Within GGA-PBEsol, the barium lead niobium oxide BaPbNb2O6 (P4mm) is found to have an atomic volume of 13.4 Å³/atom.
SiGeO4 (Cmmm) was studied in RPBE, where its atomic volume equals 9.1 Å³/atom.
the Nb-Bi compound NbBi (I41md) ((001) in-plane biaxial strain of +1.6%) was studied in LAK, where its atomic volume equals 24.8 Å³/atom.
L1₁-ordered CuPt (+1% uniaxial strain parallel to [0001]) was studied in PET-OMat-S (machine-learned potential), where its atomic volume equals 14.0 Å³/atom.
Within GGA-PBEsol, GeBi2Te4 (I-4m2) is found to have an atomic volume of 32.2 Å³/atom. In experiments on GeBi2Te4 (R-3m), the volume is 29.61 Å³/atom (diffraction).
the titanium tantalum vanadium carbide TiTa2V5C4 (P3m1) was studied in SevenNet-l3i5 (machine-learned potential), where its atomic volume equals 12.1 Å³/atom.
Within vdW-DF-cx, GeZrO3 (Pm-3m) is found to have an atomic volume of 13.8 Å³/atom.
titanium orthosilicate (TiSiO4) (F-43m) was studied in GGA-PBE, where its atomic volume equals 21.1 Å³/atom.
Within GGA-PBEsol, the Ru-Ir compound Ru5Ir (R32) (-2% uniaxial strain parallel to [11-20]) is found to have an atomic volume of 13.3 Å³/atom.
Within PET-OMat-S (machine-learned potential), Ca2BiBr (P-6m2) is found to have an atomic volume of 34.5 Å³/atom.
Within GGA-PBEsol, the lanthanum zirconium oxide La4Zr3O12 (R-3) ((0001) in-plane biaxial strain of +1%) is found to have an atomic volume of 13.6 Å³/atom.
Within PET-OMat-S (machine-learned potential), MnCrPSb (P3m1) is found to have an atomic volume of 16.4 Å³/atom.
Within PBE+D3(BJ), B2NP (C2/m) is found to have an atomic volume of 12.0 Å³/atom.
VTi4CN4 (Immm) ((001) in-plane biaxial strain of -0.5%) was studied in GGA-PBEsol, where its atomic volume equals 9.1 Å³/atom.
Within RPBE, InGa5P4 (R3m) is found to have an atomic volume of 22.9 Å³/atom.
ScSbGe2Te2 (P4mm) ((001) in-plane biaxial strain of +1%) was studied in PET-MAD-S 1.6 (machine-learned potential), where its atomic volume equals 24.2 Å³/atom.
Within PET-MAD-S 1.6 (machine-learned potential), Ag2MgGeTe4 (I-4) ((001) in-plane biaxial strain of -2.4%) is found to have an atomic volume of 31.5 Å³/atom.
HgLiB2C2 (P-3m1) (at p = 8 GPa) was studied in PBE+D4, where its atomic volume equals 9.5 Å³/atom.
Within GFN1-xTB (tight binding), rock salt titanium carbide (-1% uniaxial strain parallel to [001]) is found to have an atomic volume of 9.8 Å³/atom. In the lab, unstrained TiC (Fm-3m) shows a volume of 10.13 Å³/atom (diffraction).
VZr7N8 (P-3m1) was studied in SevenNet-0 (machine-learned potential), where its atomic volume equals 12.3 Å³/atom.
WSeTe (P-3m1) (P-3m1 order with 25% unlike pairs) was studied in PBE+D3(BJ), where its atomic volume equals 21.9 Å³/atom.
the lithium platinum fluoride LiPtF6 (R-3) (-1% uniaxial strain parallel to [0001]) was studied in MACE-MPA-0 (machine-learned potential), where its atomic volume equals 13.7 Å³/atom.
MnP-type NiSi (Pnma) (+0.8% biaxial strain in the (001) plane) was studied in PET-OMat-S (machine-learned potential) (remark: doubtful: it relaxed to a cell whose proportions differ from the given one's by over 8%), where its atomic volume equals 12.2 Å³/atom. Experiment gives unstrained NiSi (Pnma) a volume of 12.10 Å³/atom (diffraction).
NaMoO3 (R-3c) (-0.5% biaxial strain in the (0001) plane) was studied in PET-OMat-S (machine-learned potential), where its atomic volume equals 11.7 Å³/atom.